Formula & Space group & Case & Method & Remark & Maximum zone-center phonon frequency (no LO-TO splitting) [cm⁻¹] & experimental value \\
\hline
W5Ta4 & C2/m, No. 12 & on the lattice of W5Mo4 & MACE-MPA-0 (machine-learned potential) & without LO-TO splitting & 227 & - \\
In4Sb3Bi & P-43m, No. 215 & - & BEEF-vdW & without LO-TO splitting & 154 & - \\
Cd3STe2 & Cmc21, No. 36 & - & r²SCAN & without LO-TO splitting & 265 & - \\
NbMo & Cmmm, No. 65 & - & r²SCAN & without LO-TO splitting & 246 & - \\
BaSr4N2O2 & C2/m, No. 12 & - & r²SCAN & without LO-TO splitting & 445 & - \\
Ga5P2As3 & C2, No. 5 & on the lattice of In5P2As3 & SevenNet-0 (machine-learned potential) & without LO-TO splitting & 254 & - \\
cubic Si3N4 & - & +3.6% shear strain between [001] and [110] & r2SCAN+D3(BJ) & without LO-TO splitting & 999 & unstrained Si3N4 (beta, P63/m): highest zone-centre phonon 1045 cm⁻¹ (ceramic, 300 K, micro-Raman) \\
Ti4Al3 & P6/mmm, No. 191 & +1.5% shear strain between [1-100] and [0001] & HISS & without LO-TO splitting & 509 & - \\
Si4GeSn3 & Pmm2, No. 25 & +0.8% biaxial strain in the (010) plane & r²SCAN & without LO-TO splitting & 426 & - \\
PbSnS2 & R-3m, No. 166 & - & GGA-PBEsol & without LO-TO splitting & 232 & - \\
AuPS2 & Pm & +1% biaxial strain in the (100) plane & rVV10 & without LO-TO splitting & 548 & - \\
Zr2AgAl & P4/mmm, No. 123 & +1% uniaxial strain along [110] & EAM (force field) & without LO-TO splitting & 233 & - \\
KLiPdO2 & C2/m, No. 12 & - & HSE & without LO-TO splitting & 606 & - \\
TaNb2Sb3 & Imm2, No. 44 & - & MACE-MPA-0 (machine-learned potential) & without LO-TO splitting & 210 & - \\
La2PSb & P4/mmm, No. 123 & - & LDA & without LO-TO splitting & 176 & - \\
Rb6OTe2 & P-3m1, No. 164 & on the lattice of Cs6OTe2 & GGA-PBEsol & without LO-TO splitting & 232 & - \\